Simulation summary

When Ga4N3As (P3m1) (+3% biaxial strain parallel to (10-10), zero out-of-plane strain) is calculated with DFT-PBEsol, the phonon-limited resistivity at 300 K is 39.5 μΩ cm.
We ran DFT-PBEsol on anti-NiAs-type niobium(III) nitride (+1.6% strain applied along the [0001] axis) and found that its phonon-limited resistivity at 300 K is 16.5 μΩ cm. Experimentally, unstrained NbN (fcc, Fm-3m) has a resistivity of 78 μΩ cm.
When CdSc2O (R3m) is calculated with DFT-PBEsol, the phonon-limited resistivity at 300 K is 50.7 μΩ cm.
When W6ZnSi (Pm-3) is calculated with DFT-r2SCAN, the phonon-limited resistivity at 300 K is 21.9 μΩ cm.
When HfRh4Zn2Si (P4/mmm) is calculated with DFT-PBEsol, the phonon-limited resistivity at 300 K is 15.7 μΩ cm.
We ran DFT-r2SCAN on LaIr2Al3 (P6/mmm) and found that its phonon-limited resistivity at 300 K is 20.2 μΩ cm.
When Ti4AlN2S (P-6m2) is calculated with DFT-r2SCAN, the phonon-limited resistivity at 300 K is 34.5 μΩ cm.
When Hf2Ge (I4/mcm) (+4.5% [100] uniaxial strain, lateral dimensions fixed) is calculated with DFT-r2SCAN, the phonon-limited resistivity at 300 K is 27.6 μΩ cm. As measured, unstrained Hf2Ge (I4/mcm) has a resistivity of 40 μΩ cm (polycrystal, 293 K, four-probe).